DFT results

When triclinic ordered Na₂ZnSn₀.₅Ge₀.₅S₄ [P1] is calculated with r²SCAN+rVV10, the energy of formation is -1.0 eV/atom. We ran DFT-r2SCAN on triclinic BaLa₂Th(BO₃)₄ [P-1] and found that its energy of formation is -3.3 eV/atom. We ran DFT-r2SCAN on orthorhombic Mg₂Rh₂B [Cmmm] and found that its energy of formation is -0.6 eV/atom. When orthorhombic ScTe₃ [Cmcm] is calculated with DFT-r2SCAN, the energy of formation is -0.8 eV/atom. When trigonal Sr₄ZnSi₇ [P3m1] is calculated with DFT-r2SCAN, the energy of formation is -0.4 eV/atom. When Ta2Nb4C5N [C2/m] is calculated with DFT-r2SCAN, the energy of formation is -0.8 eV/atom. When CuB2O4 [P42/mnm] is calculated with r²SCAN+U, the energy of formation is -2.0 eV/atom. We ran DFT-r2SCAN on orthorhombic NaCoPtO₄ [Pnma] and found that its energy of formation is -1.2 eV/atom. We ran DFT-r2SCAN on Li3Rh [Pnma] and found that its energy of formation is -0.1 eV/atom. When tetragonal AgZn₂InSe₄ [I-4] is calculated with DFT-r2SCAN, the energy of formation is -0.7 eV/atom. When orthorhombic PdRh₃Mo₂O₁₂ [Cmm2] is calculated with r²SCAN+U, the energy of formation is -1.4 eV/atom. When hexagonal Zr₂B₂N [P-6m2] is calculated with DFT-r2SCAN, the energy of formation is -1.3 eV/atom. When IrPdPt [P-3m1] is calculated with r²SCAN+rVV10, the energy of formation is 0.0 eV/atom. We ran r²SCANh on monoclinic HgSi₂O₅ [P2₁/c] and found that its energy of formation is -2.3 eV/atom. We ran DFT-r2SCAN on orthorhombic ZnAlSbTe [Pmn2₁] and found that its energy of formation is -0.4 eV/atom. When Ru2B [P63/mmc] is calculated with DFT-r2SCAN, the energy of formation is -0.2 eV/atom. We ran DFT-HSE06 on zinc orthosilicate-II and found that its energy of formation is -2.2 eV/atom. Experimentally, Zn2SiO4 (R-3) has a formation enthalpy of -1643 kJ/mol, or -2.433 eV/atom (298 K, Kubaschewski's thermochemical tables). When trigonal Ni₂Be₃Si [P-3m1] is calculated with DFT-PBEsol, the energy of formation is -0.4 eV/atom. We ran DFT-r2SCAN on rhombohedral LiSr₆Al₆TaO₁₈ [R-3] and found that its energy of formation is -3.2 eV/atom. When hexagonal SrNi₉ [P-6] is calculated with DFT-r2SCAN, the energy of formation is 0.0 eV/atom. We ran DFT-r2SCAN on orthorhombic Zn₇Ga₂₄O₄N₂₆ [Imm2] and found that its energy of formation is -0.6 eV/atom. We ran r²SCANh on cubic PtSbP [P2₁3] and found that its energy of formation is -0.6 eV/atom. When tetragonal KCu₃O₂ [I4₁/acd] is calculated with r²SCAN+U, the energy of formation is -0.8 eV/atom. When tetragonal Ac₂InGe₂ [P4/mbm] is calculated with DFT-PBEsol, the energy of formation is -0.7 eV/atom. We ran DFT-PBEsol on hexagonal LiMg₆B₂ [P-6m2] and found that its energy of formation is 0.0 eV/atom. When tetragonal HgAl₂GeAs₄ [I-42m] is calculated with DFT-r2SCAN, the energy of formation is -0.3 eV/atom. We ran DFT-r2SCAN on cubic Cs₂Sn₂S₃ [I2₁3] and found that its energy of formation is -0.9 eV/atom. When hexagonal RaThHg₂Pb₂ [P-6m2] is calculated with DFT-PBEsol, the energy of formation is -0.4 eV/atom. We ran r²SCAN+U on monoclinic MgMnF₄ [P2/c] and found that its energy of formation is -3.4 eV/atom. We ran r²SCAN+rVV10 on monoclinic Se₈S [P2/c] and found that its energy of formation is 0.0 eV/atom. When orthorhombic Ag₂PdO₃ [Imma] is calculated with DFT-r2SCAN, the energy of formation is -0.1 eV/atom. We ran DFT-r2SCAN on hexagonal YGaAl [P6₃/mmc] and found that its energy of formation is -0.7 eV/atom.